B32 lithium aluminide
functional: r²SCAN
V/N: 15.9 A^3/atom

SnGaSrH in P3m1
functional: PBE
V/N: 22.6 A^3/atom
expt.: volume = 22.59 Å³/atom (diffraction)

CuGaS₂ (copper gallium sulfide) in P3m1
functional: PET-OMat-S (machine-learned potential)
V/N: 19.4 A^3/atom
expt.: CuGaS2 (I-42d): volume = 18.72 Å³/atom (diffraction)

Ni₂PdPtSi₄ in Pm, -2% equibiaxial strain in (010)
functional: SevenNet-0 (machine-learned potential)
V/N: 13.7 A^3/atom

TcO₂ (technetium dioxide) in Fm3̄m
functional: PBE
V/N: 9.7 A^3/atom

orthorhombic ruthenium diboride
functional: PBEsol
V/N: 8.8 A^3/atom
expt.: volume = 8.97 Å³/atom (diffraction)

PtHfSe₄ in P2/m
functional: PBE+D3(BJ)
V/N: 22.5 A^3/atom

Ni₃CoSi₈ in Cmmm, -0.8% [010] uniaxial strain
functional: PBEsol
V/N: 12.8 A^3/atom

Pd₂KO₃ in R3̄m, +1% equibiaxial strain in (0001)
functional: PET-OMat-S (machine-learned potential)
V/N: 17.6 A^3/atom
expt.: unstrained Pd2KO3 (R-3m): volume = 16.66 Å³/atom (293 K, diffraction)

Cd2MgSe3 in P3m1, +4.5% uniaxial strain along [1-100]
functional: PBEsol
V/N: 27.7 A^3/atom

Fe₂BaP₂ in I4/mmm, P = 2.5 GPa
functional: rSCAN
V/N: 17.5 A^3/atom
expt.: Fe2BaP2 (I4/mmm) at ambient pressure: volume = 18.35 Å³/atom (diffraction)

TaTiRu3Co3 in P4mm, -3% biaxial strain in the (001) plane
functional: PET-OMat-S (machine-learned potential)
V/N: 12.9 A^3/atom

CuPt-ordered In2PAs in R3m, +0.5% uniaxial strain along [0001]
functional: r²SCAN
V/N: 27.2 A^3/atom

NbO in Pm-3m
functional: LDA
V/N: 12.3 A^3/atom
expt.: volume = 12.44 Å³/atom (diffraction)

Ga₂PSb in P3m1, -2% equibiaxial strain in (0001)
functional: SevenNet-0 (machine-learned potential)
V/N: 24.2 A^3/atom

NaNbO₃ (sodium niobate) in R3m
functional: PBE
V/N: 12.8 A^3/atom
expt.: NaNbO3 (Pbcm): volume = 11.88 Å³/atom (diffraction)

cubic barium zirconate in Pm3̄m, -1% [111] uniaxial strain
functional: LDA
V/N: 14.2 A^3/atom
expt.: unstrained BaZrO3 (Pm-3m): volume = 14.73 Å³/atom (diffraction)

Ba2InNbO6 in P4/mmm
functional: SevenNet-l3i5 (machine-learned potential)
V/N: 15.0 A^3/atom

CrTaO4 in I41md
functional: SevenNet-0 (machine-learned potential)
V/N: 11.4 A^3/atom

α-quartz silica
functional: rSCAN
V/N: 12.6 A^3/atom
expt.: volume = 12.55 Å³/atom (diffraction)

BiSbSe₃ in Cm, P = 6 GPa
functional: PET-OMat-S+D3(BJ) (machine-learned potential)
V/N: 23.6 A^3/atom

MgZn3O4 in Pm
functional: LDA+U
V/N: 11.5 A^3/atom

GaScN2 in P3m1
functional: PBEsol
V/N: 12.7 A^3/atom

CdPbRb₂Cl₆ in P4/mmm, P = 3 GPa
functional: PBE
V/N: 30.9 A^3/atom

Hf3TiN4 in Pmm2, -1.5% uniaxial strain along [001]
functional: PBE
V/N: 11.1 A^3/atom

Ga₂NP in P3m1
functional: PBEsol
V/N: 15.5 A^3/atom

Heusler SnNi₂Mn, +2% [110] uniaxial strain
functional: PBEsol
V/N: 13.3 A^3/atom
expt.: unstrained SnNi2Mn (Fm-3m): volume = 13.91 Å³/atom (diffraction)

MoTi₂N₃ in I4/mmm
functional: LAK
V/N: 10.0 A^3/atom

Zn₅LiO₃F₅ in R3m
functional: vdW-DF2
V/N: 12.5 A^3/atom

MoWS₃Te in P3m1, -1.5% equibiaxial strain in (0001)
functional: PBE+D3(BJ)
V/N: 18.3 A^3/atom

TaAlLi₄O₆ in Amm2, +3% equibiaxial strain in (100)
functional: PBEsol
V/N: 11.0 A^3/atom

In₂GaP₃ in Cmcm
functional: PBEsol
V/N: 22.9 A^3/atom